Calculated properties

tetragonal Pb2HfNbO6 in P4/mmm, No. 123, +0.75% biaxial strain in the (001) plane by DFT (PBEsol) -> unit-cell edge length a 4.102 angstrom, cell length c 8.118 angstrom, D_calc 9.505 g/cm³, ⟨dNN⟩ 2.199 angstrom, distance from hafnium to the closest atom in its first coordination shell 2.051 angstrom, distance from hafnium to the furthest atom in its first coordination sphere 2.065 angstrom
hexagonal TaRuN2 in P-6, No. 174 by DFT (PBEsol) -> unit-cell edge length a 5.118 angstrom, cell length c 5.718 angstrom, D_calc 11.91 g/cm³, ⟨dNN⟩ 2.023 angstrom
rhombohedral CaCo2ZrO6 in R32, No. 155, at 3 GPa by DFT (PBEsol) -> unit-cell edge length a 5.255 angstrom, cell length c 11.89 angstrom, D_calc 6.045 g/cm³, ⟨dNN⟩ 1.928 angstrom, distance from cobalt to the closest atom in its first coordination shell 1.870 angstrom, distance from cobalt to the furthest atom in its first coordination sphere 1.897 angstrom
1T-tin diselenide, +1.5% uniaxial strain along [11-20] by PBE+D3(BJ) -> unit-cell edge length a 3.847 angstrom, cell length c 5.965 angstrom, D_calc 5.955 g/cm³, ⟨dNN⟩ 2.725 angstrom, distance from selenium to the closest atom in its first coordination shell 2.725 angstrom, distance from selenium to the furthest atom in its first coordination sphere 2.744 angstrom [experimental value: unstrained SnSe2 (hexagonal layered, P-3m1): a = 3.81, c = 6.133 Å (powder X-ray diffraction); unstrained SnSe2 (trigonal, P-3m1): density = 6.01 g/cm³]
orthorhombic Mg2CdAsP in Pmm2, No. 25, -2.4% uniaxial strain along [010] by DFT (PBEsol) -> unit-cell edge length a 3.847 angstrom, b-axis lattice constant 3.763 angstrom, cell length c 20.84 angstrom, D_calc 4.408 g/cm³, ⟨dNN⟩ 2.642 angstrom, distance from arsenic to the closest atom in its first coordination shell 2.680 angstrom
monoclinic MnFe2Ni in C2/m, No. 12, -1% biaxial strain in the (001) plane by DFT (PBEsol) (remark: doubtful) -> unit-cell edge length a 8.081 angstrom, b-axis lattice constant 2.405 angstrom, cell length c 4.268 angstrom, D_calc 9.136 g/cm³, ⟨dNN⟩ 2.405 angstrom, distance from nickel to the closest atom in its first coordination shell 2.405 angstrom
orthorhombic Ta2Nb3C5 in Immm, No. 71, -1.5% uniaxial strain along [100] by r2SCAN meta-GGA -> unit-cell edge length a 3.114 angstrom, b-axis lattice constant 4.487 angstrom, cell length c 15.91 angstrom, D_calc 10.47 g/cm³, ⟨dNN⟩ 2.222 angstrom, distance from tantalum to the closest atom in its first coordination shell 2.211 angstrom
orthorhombic Ge2BiSb3Se8 in C222, No. 21 by DFT (PBE) -> unit-cell edge length a 8.161 angstrom, b-axis lattice constant 11.43 angstrom, cell length c 8.155 angstrom, D_calc 5.898 g/cm³, ⟨dNN⟩ 2.837 angstrom
dolomite CaMgC2O6 in R-3, -3.6% biaxial strain in the (0001) plane by DFT (PBEsol) -> unit-cell edge length a 4.645 angstrom, cell length c 16.54 angstrom, D_calc 2.973 g/cm³, ⟨dNN⟩ 1.468 angstrom, distance from calcium to the closest atom in its first coordination shell 2.326 angstrom, distance from calcium to the furthest atom in its first coordination sphere 2.326 angstrom [experimental value: unstrained CaMgC2O6 (dolomite, R-3): a = 4.808, c = 16.01 Å (299 K, X-ray diffraction), density = 2.9 g/cm³ (298 K, approximate)]
orthorhombic IrMoO5 in Amm2, No. 38, -0.8% biaxial strain in the (001) plane by r2SCAN meta-GGA -> unit-cell edge length a 3.733 angstrom, b-axis lattice constant 3.890 angstrom, cell length c 12.43 angstrom, D_calc 6.776 g/cm³, ⟨dNN⟩ 1.875 angstrom, distance from iridium to the closest atom in its first coordination shell 1.867 angstrom
rhombohedral Ca3ZnMnO6 in R-3c, No. 167 by PBE+U -> unit-cell edge length a 9.213 angstrom, cell length c 10.73 angstrom [experimental value: a = 9.133, c = 10.623 Å (25 K, neutron powder diffraction)]
hexagonal VSSe in P-6m2, No. 187, +2% biaxial strain in the (0001) plane by PBE+D3(BJ) -> unit-cell edge length a 3.280 angstrom, cell length c 11.79 angstrom, D_calc 4.895 g/cm³, ⟨dNN⟩ 2.430 angstrom, distance from sulfur to the closest atom in its first coordination shell 2.382 angstrom, distance from sulfur to the furthest atom in its first coordination sphere 2.382 angstrom